Simulation summary

Within rev-vdW-DF2, Hg2SSe (Amm2) is found to have a DOS within ~0.2 eV of E_F of 0.385 states/eV per atom and a mean Fermi velocity ⟨v_F⟩ of 5.869 10⁵ m/s.
Sb₂Se (P4/nmm) was studied in r²SCAN+rVV10, where its DOS within ~0.2 eV of E_F equals 0.391 states/eV per atom.
MnZn (Pm3̄m) (cell parameters taken from AgZn) was studied in GGA-PBEsol, where its DOS within ~0.2 eV of E_F equals 0.816 states/eV per atom, its mean Fermi velocity ⟨v_F⟩ equals 3.614 10⁵ m/s, its spin polarization ratio near the Fermi energy equals -49.33 % and its maximum spin magnetic moment on a single atom equals 3.488 μB. Experimentally, unstrained Mn0.50Zn0.50 (alloy, β1, CsCl type, Pm-3m) has an ordered moment of 3.4 μB (for Mn, canted, total Mn moment, neutron diffraction).
Hf₂NbZr (Pmm2) was studied in GGA-PBE, where its DOS within ~0.2 eV of E_F equals 1.200 states/eV per atom and its mean Fermi velocity ⟨v_F⟩ equals 3.064 10⁵ m/s.
Within GGA-PBEsol, a sheet of WReSe4 (on the lattice of WReS4) is found to have a DOS within ~0.2 eV of E_F of 0.360 states/eV per atom.
B2 LuIr (Pm-3m) (+1% biaxial strain in the (001) plane) was studied in MS2 (remark: doubtful), where its DOS within ~0.2 eV of E_F equals 0.252 states/eV per atom and its mean Fermi velocity ⟨v_F⟩ equals 2.671 10⁵ m/s.
MnNiTe2 (R-3m) was studied in GGA-PBE (remark: doubtful), where its DOS within ~0.2 eV of E_F equals 0.453 states/eV per atom, its mean Fermi velocity ⟨v_F⟩ equals 4.772 10⁵ m/s, its spin polarization ratio near the Fermi energy equals 20.33 % and its maximum spin magnetic moment on a single atom equals 3.632 μB.
rocksalt yttrium monoarsenide was studied in PBE+SOC, where its DOS within ~0.2 eV of E_F equals 0.111 states/eV per atom.
C40 vanadium disilicide (P6₄22) was studied in GGA-PBEsol, where its DOS within ~0.2 eV of E_F equals 0.584 states/eV per atom and its E − E(P6222) equals 0.00 meV/atom.
CrP (chromium(III) phosphide) (P6₃/mmc) (cell parameters taken from CrAs) was studied in GGA-PBE, where its DOS within ~0.2 eV of E_F equals 0.615 states/eV per atom, its mean Fermi velocity ⟨v_F⟩ equals 4.111 10⁵ m/s, its spin polarization ratio near the Fermi energy equals 33.27 % and its maximum spin magnetic moment on a single atom equals 2.475 μB.
Within rSCAN, MoW₅ (Cmmm) is found to have a DOS within ~0.2 eV of E_F of 0.443 states/eV per atom.
Within WC, AuBiCuSn (P3m1) is found to have a DOS within ~0.2 eV of E_F of 0.452 states/eV per atom and a mean Fermi velocity ⟨v_F⟩ of 7.729 10⁵ m/s.
Within LDA (VWN), FSbSn (P6̄m2) (pressure: 8 GPa) is found to have a DOS within ~0.2 eV of E_F of 0.425 states/eV per atom and a mean Fermi velocity ⟨v_F⟩ of 7.554 10⁵ m/s.
Within PBE+rVV10L, N₂RuW (P3m1) (pressure: 10 GPa) is found to have a DOS within ~0.2 eV of E_F of 0.579 states/eV per atom.
Within GGA-PBE, L12 FePd₃ is found to have a DOS within ~0.2 eV of E_F of 0.872 states/eV per atom, a mean Fermi velocity ⟨v_F⟩ of 3.019 10⁵ m/s, a spin polarization ratio near the Fermi energy of -48.40 %, an arithmetic mean of the Voigt and Reuss shear moduli of 67.23 GPa, a Young's modulus (Voigt–Reuss–Hill average) of 178.1 GPa and a C11 of 225.2 GPa. In experiments on it, the C11 is 206 GPa (L12 ordered (Cu3Au type), 80 K).
Ge₂Si (I4/mmm) was studied in DFT-LDA (remark: doubtful), where its DOS within ~0.2 eV of E_F equals 0.442 states/eV per atom.
Within GGA-PBE, LaLuSn₆ (P4/mmm) (remark: doubtful) is found to have a DOS within ~0.2 eV of E_F of 0.549 states/eV per atom.
Within GGA-PBE, tetragonal diplatinum silicide is found to have a DOS within ~0.2 eV of E_F of 0.256 states/eV per atom and a mean Fermi velocity ⟨v_F⟩ of 10.46 10⁵ m/s.
Within GGA-PBE, Sn₂V (P6₄22) is found to have a DOS within ~0.2 eV of E_F of 0.675 states/eV per atom, a spin polarization ratio near the Fermi energy of 24.46 % and a maximum spin magnetic moment on a single atom of 0.654 μB.
PtPd5Si3 (Amm2) was studied in WC, where its DOS within ~0.2 eV of E_F equals 0.192 states/eV per atom.
CNNbZr (P4/mmm) (uniaxially strained by -1% along [001]) was studied in WC, where its DOS within ~0.2 eV of E_F equals 0.358 states/eV per atom, its mean Fermi velocity ⟨v_F⟩ equals 7.871 10⁵ m/s, its strain-induced change in total energy equals 2.583 meV/atom and its uniaxial stress (tension positive) equals -6.949 GPa.
Within RPBE, PtPd2NiGe4 (Pm) (-2.25% biaxial strain in the (001) plane, other dimensions held) is found to have a DOS within ~0.2 eV of E_F of 0.326 states/eV per atom.
FHg₂N (R3m) was studied in GGA-PBE, where its DOS within ~0.2 eV of E_F equals 0.291 states/eV per atom and its mean Fermi velocity ⟨v_F⟩ equals 2.662 10⁵ m/s.
Nd2NiO4 (I4/mmm) (at 6 GPa) was studied in GGA-PBE (remark: not the ground state; doubtful), where its DOS within ~0.2 eV of E_F equals 0.510 states/eV per atom and its spin polarization ratio near the Fermi energy equals 48.49 %.